[PBE+D3(BJ)] ordered Sn0.2Si0.1Ge0.7C in C2, #5: theoretical direct gap E_g,dir = 1.476 eV
[HSE06@PBE] monoclinic HfO2 in P21/c, -1% biaxial strain in the (010) plane: theoretical direct gap E_g,dir = 6.012 eV; vs observed: unstrained HfO2 (monoclinic, P21/c): smallest direct gap = 5.61 eV (powder, 300 K, diffuse reflectance)
[LDA] ordered Ga0.5Al1.5O3 in R3, #146: theoretical direct gap E_g,dir = 5.068 eV; vs observed: Ga0.5Al1.5O3 (alloy, R-3c): band gap = 7.88 eV (film, XPS energy-loss onset)
[PBEsol0] barium indium oxide (Ba3In2O6) in I4/mmm, #139, biaxially strained by -0.8% in the (100) plane: theoretical direct gap E_g,dir = 3.441 eV
[GW (G0W0 from PBE)] wolframite-type scandium niobate: theoretical direct gap E_g,dir = 5.246 eV; vs observed: optical gap = 4.8 eV (from a fit with excitons, not a Tauc plot, at room temperature, by diffuse reflectance, on a powder)
[rSCAN] lanthanum yttrium aluminum oxide (LaYAl2O6) in I-42m, #121, uniaxial strain ε = +1% along [001]: theoretical direct gap E_g,dir = 4.124 eV
[HSEsol] SiGe in Pmma, +1% biaxial strain in the (010) plane: theoretical direct gap E_g,dir = 1.038 eV
[PBE] GeSi2O6 in C222, #21, biaxially strained by -1% in the (001) plane: theoretical direct gap E_g,dir = 4.952 eV
[HSE06@PBE] SeO2 in Pmc21: theoretical direct gap E_g,dir = 5.247 eV
[GW (G0W0 from PBE)] ordered Ge0.25Si0.75 in R3m, #160, at 1 GPa: theoretical direct gap E_g,dir = 1.806 eV
[HSE06@PBE] α-Ga2O3 in R-3c, at 6 GPa: theoretical direct gap E_g,dir = 4.981 eV; vs observed: Ga2O3 (α (corundum), R-3c) at ambient pressure: smallest direct gap = 5.3 eV
[LAK] ordered Cd0.5Zn0.5Sn2O5 in Amm2, #38, biaxially strained by +2% in the (010) plane: theoretical direct gap E_g,dir = 1.673 eV
[HSE06@PBE] LaY3O6 in R3, -1.5% biaxial strain in the (0001) plane: theoretical direct gap E_g,dir = 6.534 eV
[HSE06] ordered Hf0.5Zr0.5SiO4 in Amm2, #38: theoretical direct gap E_g,dir = 4.841 eV
[PBE0] ScBN2 in P3m1, #156: theoretical direct gap E_g,dir = 4.034 eV
[PBE] anti-K2NiF4-type Ca4P2O, biaxially strained by +1.5% in the (110) plane: theoretical direct gap E_g,dir = 1.430 eV
[SCAN] zircon-type yttrium orthophosphate, +4.5% [100]/[001] shear strain: theoretical direct gap E_g,dir = 6.736 eV; vs observed: unstrained YPO4 (I41/amd): band gap = 8.1 eV
[revTPSS] Cd3SiGe2N6 in C2/m, #12, cell parameters taken from Zn3SiGe2N6: theoretical direct gap E_g,dir = 1.967 eV
[LDA] scandium gallium arsenide (ScGaAs2) in P3m1, #156, at 4 GPa: theoretical direct gap E_g,dir = 0.914 eV
[AM05] tetragonal PbTiO3 in P4mm: theoretical direct gap E_g,dir = 2.032 eV
[LDA] lanthanum yttrium scandium oxide (LaYSc2O6) in P-3m1, #164: theoretical direct gap E_g,dir = 3.144 eV
[r2SCAN] alpha-silver antimony sulfide in C2/c, #15, uniaxial [001] strain of +1.5%, laterally clamped: theoretical direct gap E_g,dir = 1.757 eV; vs observed: unstrained AgSbS2 (miargyrite, C2/c): band gap = 1.7 eV
[GW (G0W0 from PBEsol)] ordered Al0.25In0.75P in P-43m, #215: theoretical direct gap E_g,dir = 1.807 eV; vs observed: Al0.25In0.75P (alloy, P63mc): band gap = 2.05 eV (nanostructure, 300 K, cathodoluminescence)
[PBE+D3] In2SeS in Pmn21, +1.6% biaxial strain in the (001) plane: theoretical direct gap E_g,dir = 1.468 eV